First-principles data

GeSiO4 (space group C2221), (110) slab, 15.2 Å film
functional: DFT (PBE)
ionization energy: 8.2 eV

α-PbO
functional: HSE06@PBE
theoretical minimum direct band gap: 3.232 eV
measured: smallest direct gap 2.84 eV (300 K, optical absorption)

La4Se3O4 (space group Amm2), antimony at the selenium position (13-fold site), 1 in 9
functional: DFT (PBEsol)
remark: doubtful
total magnetic moment per cell: 0.332 μ_B
maximum local spin moment: 0.059 μ_B

Si, ultrathin sheet
functional: DFT (PBE)
remark: doubtful
work function Φ: 4.6 eV

Ge3Si5 (space group Pm), neutral Ge vacancy (site 1 of 3), 32-atom cell
functional: DFT (PBEsol)
remark: doubtful: a label or description may not fit the structure that was computed
average outward displacement of the defect's nearest neighbors: -0.605 Å
maximum host-atom displacement: 1.998 Å

MoSeTe (space group P63mc)
functional: DFT-LDA
effective mass of electrons: 0.52 m_e

Cd3Ag2Hg10Te15 (space group P1), far pair
functional: DFT (PBEsol)
remark: doubtful
pair association energy (negative favors association): 0.070 eV

Cd2MgHgS2Te2 (space group Cm)
functional: WC
remark: doubtful: it includes the strain energy of another functional's geometry
E_f: -0.5 eV per atom

Sc2InAlN4 (space group C2/m), (010) slab, 7.9 Å film
functional: DFT (PBE)
ionization energy: 4.0 eV

orthorhombic PtGe, (001) slab, 6.2 Å film
functional: DFT-LDA
remark: doubtful: it includes the strain energy of another functional's geometry
surface energy σ: 1.4 J/m2

anti-Ruddlesden–Popper Ca4As2O, (100) slab, 9.0 Å film
functional: WC
theoretical minimum direct band gap: 1.106 eV

WS2, neutral tungsten monovacancy in a sheet, under +1.2% of biaxial strain in its plane, 36-atom cell, W-rich
functional: DFT (PBEsol)
ΔE_f: 7.0 eV